Q: What does EAM (force field) give for Ni8CoFe3 [Pmmm]?
A: The Voigt–Reuss–Hill shear modulus is 67.78 GPa, the modulus of elasticity (Hill average) is 178.1 GPa, the VRH Poisson's ratio is 0.314, the polycrystalline P-wave velocity is 5.369 km/s, the transverse elastic wave velocity in the polycrystal is 2.797 km/s and the Debye temperature from elastic constants is 417.5 K.

Task: estimate the MACE-MPA-0 (machine-learned potential) result for IrTi7Si8 [Pm].
Answer: Voigt–Reuss–Hill shear modulus 73.31 GPa, modulus of elasticity (Hill average) 188.3 GPa, VRH Poisson's ratio 0.284, polycrystalline P-wave velocity 6.724 km/s, transverse elastic wave velocity in the polycrystal 3.691 km/s and Debye temperature from elastic constants 502.3 K

Q: What does GGA-PBE give for PbZrBa2O6 [P4/mmm]?
A: The Voigt–Reuss–Hill shear modulus is 76.39 GPa, the modulus of elasticity (Hill average) is 190.2 GPa, the C11 is 242.2 GPa, the C12 is 67.75 GPa and the C13 is 66.38 GPa.

Task: estimate the MACE-MPA-0 (machine-learned potential) result for ZrGeSi2O8 [Pm].
Answer: Voigt–Reuss–Hill shear modulus 136.3 GPa and modulus of elasticity (Hill average) 341.7 GPa

Task: estimate the MACE-MPA-0 (machine-learned potential) result for ordered SnS0.5Se0.5 [R-3m] (in the Pb2SSe lattice).
Answer: Voigt–Reuss–Hill shear modulus 19.78 GPa, modulus of elasticity (Hill average) 49.91 GPa, C11 58.85 GPa, C12 19.41 GPa, C13 25.60 GPa and C33 55.44 GPa

Q: What does MACE-MPA-0 (machine-learned potential) give for HfNbO4 [Pc]?
A: The Voigt–Reuss–Hill shear modulus is 85.54 GPa, the modulus of elasticity (Hill average) is 226.9 GPa, the VRH Poisson's ratio is 0.326, the polycrystalline P-wave velocity is 6.284 km/s, the transverse elastic wave velocity in the polycrystal is 3.191 km/s and the Debye temperature from elastic constants is 478.0 K.

Q: What does EAM (force field) give for Ni2Fe5 [C2/m]?
A: The Voigt–Reuss–Hill shear modulus is 71.64 GPa and the modulus of elasticity (Hill average) is 187.4 GPa.

Task: estimate the MACE-MPA-0 (machine-learned potential) result for ordered Cd0.5Zn0.5SiO3 [R3].
Answer: Voigt–Reuss–Hill shear modulus 54.84 GPa, modulus of elasticity (Hill average) 140.1 GPa, C11 337.1 GPa, C12 132.3 GPa, C13 36.78 GPa and C33 91.14 GPa

Task: estimate the MACE-MPA-0 (machine-learned potential) result for InS [Fm-3m].
Answer: Voigt–Reuss–Hill shear modulus 17.56 GPa, modulus of elasticity (Hill average) 47.44 GPa, C11 91.16 GPa, C12 33.81 GPa and C44 12.51 GPa

Q: What does MACE-MPA-0 (machine-learned potential) give for ordered Na0.5Li0.5TaO3 [R3]?
A: The Voigt–Reuss–Hill shear modulus is 70.68 GPa, the modulus of elasticity (Hill average) is 172.7 GPa, the C11 is 200.6 GPa, the C12 is 41.06 GPa, the C13 is 60.78 GPa and the C33 is 206.3 GPa.

Task: estimate the PET-OMat-S+D3(BJ) (machine-learned potential) result for GaSc5InN7 [Cm].
Answer: Voigt–Reuss–Hill shear modulus 125.0 GPa, modulus of elasticity (Hill average) 310.2 GPa, VRH Poisson's ratio 0.241, polycrystalline P-wave velocity 8.264 km/s, transverse elastic wave velocity in the polycrystal 4.828 km/s and Debye temperature from elastic constants 712.0 K

Task: estimate the MACE-MPA-0 (machine-learned potential) result for NiIrRuSi6 [Imm2].
Answer: Voigt–Reuss–Hill shear modulus 22.88 GPa and modulus of elasticity (Hill average) 65.64 GPa

Q: What does GFN1-xTB (tight binding) give for In3P2As [Imm2]?
A: The Voigt–Reuss–Hill shear modulus is 20.97 GPa, the modulus of elasticity (Hill average) is 56.56 GPa, the VRH Poisson's ratio is 0.349, the estimated Vickers hardness (empirical correlation) is 3.166 GPa, the polycrystalline P-wave velocity is 4.278 km/s and the transverse elastic wave velocity in the polycrystal is 2.062 km/s.

Task: estimate the GGA-PBE result for InBPAs [P-4m2].
Answer: Voigt–Reuss–Hill shear modulus 40.13 GPa, modulus of elasticity (Hill average) 103.7 GPa, C11 132.8 GPa, C12 52.21 GPa, C13 55.72 GPa and C33 156.9 GPa

Task: estimate the PET-MAD-S 1.6 (machine-learned potential) result for Sr2NaAsI2 [P-6m2].
Answer: Voigt–Reuss–Hill shear modulus 9.46 GPa, modulus of elasticity (Hill average) 25.28 GPa, C11 44.71 GPa, C12 21.41 GPa, C13 10.47 GPa and C33 56.35 GPa

Task: estimate the PET-OMat-S (machine-learned potential) result for Cr4GeS8 [F-43m].
Answer: Voigt–Reuss–Hill shear modulus 52.15 GPa, modulus of elasticity (Hill average) 129.8 GPa, VRH Poisson's ratio 0.245, polycrystalline P-wave velocity 6.052 km/s, transverse elastic wave velocity in the polycrystal 3.519 km/s and Debye temperature from elastic constants 458.6 K

Q: What does MACE-MPA-0 (machine-learned potential) give for CsCl-type SiCo [Pm-3m] (remark: doubtful: the cell is unstable against strain in DFT)?
A: The Voigt–Reuss–Hill shear modulus is 64.29 GPa, the modulus of elasticity (Hill average) is 178.4 GPa, the C11 is 297.8 GPa, the C12 is 246.4 GPa, the C44 is 116.6 GPa and the VRH Poisson's ratio is 0.387.

Q: What does PET-OMat-S (machine-learned potential) give for ordered HfW0.5Mo0.5N2 [C2/m]?
A: The Voigt–Reuss–Hill shear modulus is 162.9 GPa, the modulus of elasticity (Hill average) is 411.9 GPa, the VRH Poisson's ratio is 0.264, the polycrystalline P-wave velocity is 6.236 km/s, the transverse elastic wave velocity in the polycrystal is 3.530 km/s and the Debye temperature from elastic constants is 525.5 K.

Q: What does WC give for chalcopyrite CuGaTe2 [I-42d]?
A: The Voigt–Reuss–Hill shear modulus is 25.63 GPa, the modulus of elasticity (Hill average) is 66.64 GPa, the C11 is 76.58 GPa, the C12 is 43.83 GPa and the C13 is 45.11 GPa.
In the lab, CuGaTe2 (I-42d) shows a Young's modulus of 60.4 GPa (chalcopyrite, ultrasound).

Task: estimate the GFN1-xTB (tight binding) result for omega-phase titanium.
Answer: Voigt–Reuss–Hill shear modulus 40.64 GPa, modulus of elasticity (Hill average) 111.3 GPa, energy relative to hcp 153.9 meV/atom, VRH Poisson's ratio 0.370, polycrystalline P-wave velocity 6.724 km/s and transverse elastic wave velocity in the polycrystal 3.056 km/s
Experiment gives it a shear modulus of 60 GPa (polycrystal, resonant ultrasound) and a Young's modulus of 152 GPa (polycrystal, resonant ultrasound). Experiment gives Ti (P63/mmc) a Poisson's ratio of 0.34 (>99% purity), a longitudinal speed of sound of 6.16 km/s (polycrystal) and a transverse speed of sound of 3125 m/s (298 K).

Q: What does PBE+D3(BJ) give for BiPSeTe2 [R3m]?
A: The Voigt–Reuss–Hill shear modulus is 29.12 GPa, the modulus of elasticity (Hill average) is 71.34 GPa, the C11 is 96.88 GPa, the C12 is 19.62 GPa, the C13 is 29.02 GPa and the C33 is 52.09 GPa.

Task: estimate the PET-MAD-S 1.6 (machine-learned potential) result for fluorite-type PtAl2 [Fm-3m].
Answer: Voigt–Reuss–Hill shear modulus 33.31 GPa, modulus of elasticity (Hill average) 91.86 GPa, C11 170.0 GPa, C12 104.6 GPa, C44 33.72 GPa and VRH Poisson's ratio 0.379

Task: estimate the PET-OMat-S (machine-learned potential) result for Ni5Pt2Fe [P4/mmm].
Answer: Voigt–Reuss–Hill shear modulus 95.50 GPa, modulus of elasticity (Hill average) 230.5 GPa, C11 287.8 GPa, C12 24.16 GPa, C13 87.49 GPa and C33 206.8 GPa

Q: What does GFN1-xTB (tight binding) give for zinc-blende Si0.5Ge0.5?
A: The Voigt–Reuss–Hill shear modulus is 39.19 GPa, the modulus of elasticity (Hill average) is 100.4 GPa, the C11 is 114.5 GPa, the C12 is 57.31 GPa and the C44 is 48.42 GPa.